DFT results

potassium silver copper oxide K2AgCuO4 (Amm2)
functional: r2SCAN+rVV10
modulus of rigidity (G): 17.7 GPa
E: 46.3 GPa

W2IrB6 (C2/m), no spin
functional: r²SCAN
modulus of rigidity (G): 222 GPa
E: 538 GPa

KGdO2 (R-3m)
functional: r²SCAN
modulus of rigidity (G): 50 GPa
E: 126 GPa

molybdenum iron boride MoFeB (Pnma), spin-paired calculation
functional: r²SCAN
modulus of rigidity (G): 150 GPa
E: 392 GPa

yttrium scandium rhodium selenide Y2ScRhSe6 (P2_1/c)
functional: r²SCAN
modulus of rigidity (G): 36 GPa
E: 92 GPa

Y-Cu-Be-Al compound Y2Cu6Be9Al2 (R-3m)
functional: GGA-PBE
modulus of rigidity (G): 78 GPa
E: 189 GPa

Y2ScC4S (Immm)
functional: r²SCAN
modulus of rigidity (G): 54 GPa
E: 141 GPa

α-lead tetrafluorostannate
functional: r2SCAN+rVV10
modulus of rigidity (G): 13 GPa
E: 36 GPa

Pd-Bi compound PdBi (P6_3/mmc)
functional: r²SCAN
modulus of rigidity (G): 26 GPa
E: 72 GPa

La-Au-Ga compound LaAuGa2 (Cmcm)
functional: r2SCAN+rVV10
modulus of rigidity (G): 45 GPa
E: 115 GPa

Re-Os-Pd compound Re4Os5Pd (Amm2)
functional: r²SCAN
modulus of rigidity (G): 235 GPa
E: 589 GPa

Ba-Pd-Cu compound BaPd2Cu3 (P6/mmm)
functional: r²SCAN
modulus of rigidity (G): 37 GPa
E: 99 GPa

lithium metaaluminate (P2/m)
functional: r²SCAN
modulus of rigidity (G): 133 GPa
E: 319 GPa

chromium diboride (P6_3/mmc)
functional: GGA-PBE
modulus of rigidity (G): 223.1 GPa
E: 523 GPa
experiment: CrB2 (P6/mmm): shear modulus = 175 GPa (single crystal, 300 K, rectangular parallelepiped resonance), Young's modulus = 540 GPa

EuYbAg2Sb2 (P3m1)
functional: r²SCAN
modulus of rigidity (G): 29 GPa
E: 74 GPa

BaZn2GeAs (I4mm)
functional: r2SCAN+rVV10
modulus of rigidity (G): 23 GPa
E: 60 GPa

cesium triborate (P2_12_12_1)
functional: r2SCAN+rVV10
modulus of rigidity (G): 18 GPa
E: 45 GPa

delta-aluminum oxide hydroxide (Pmn2_1)
functional: r²SCAN
modulus of rigidity (G): 147 GPa
E: 344 GPa
experiment: shear modulus = 145.2 GPa (single crystal, Brillouin scattering)

hafnium copper germanide Hf3Cu4Ge2 (P-62m)
functional: r²SCAN
modulus of rigidity (G): 82 GPa
E: 208 GPa

TiOF2 (P4mm)
functional: r2SCAN+rVV10
modulus of rigidity (G): 55 GPa
E: 142 GPa

Li5NI2 (Immm)
functional: r2SCAN+rVV10
modulus of rigidity (G): 15 GPa
E: 38 GPa

europium rhodium silicide EuRh2Si2 (I4/mmm)
functional: r²SCAN
modulus of rigidity (G): 86.2 GPa
E: 209 GPa

Eu-Mg-Ga compound EuMgGa (Pnma)
functional: GGA-PBE
modulus of rigidity (G): 23 GPa
E: 56 GPa

LiSc3Al3Si2 (P-62m)
functional: r²SCAN
modulus of rigidity (G): 67 GPa
E: 161 GPa

europium magnesium hydride EuMg2H6 (P4/mmm)
functional: r²SCAN
modulus of rigidity (G): 26.7 GPa
E: 67 GPa

cesium lithium bismuth fluoride Cs2LiBiF6 (Fm-3m), spin-paired calculation
functional: r2SCAN+rVV10
modulus of rigidity (G): 17 GPa
E: 46 GPa

titanium rhenium boride Ti2ReB2 (P4/mbm)
functional: r²SCAN
modulus of rigidity (G): 203 GPa
E: 485 GPa

Gd-Fe-Bi compound Gd6FeBi2 (P-62m)
functional: r²SCAN
modulus of rigidity (G): 29 GPa
E: 74 GPa

α-bismuth trioxide (P2_1/c)
functional: r2SCAN+rVV10
modulus of rigidity (G): 33 GPa
E: 86 GPa
experiment: Bi2O3 (β (tetragonal)): Young's modulus = 90 GPa (490 nm film on fused quartz, (021) oriented, nanoindentation)

MoO3 (P63/m)
functional: r2SCAN+rVV10
modulus of rigidity (G): 30 GPa
E: 73 GPa

TaO2Cl (Cmmm)
functional: r2SCAN+rVV10
modulus of rigidity (G): 24 GPa
E: 62 GPa

lead chloride iodide (P4/nmm)
functional: r2SCAN+rVV10
modulus of rigidity (G): 10 GPa
E: 26 GPa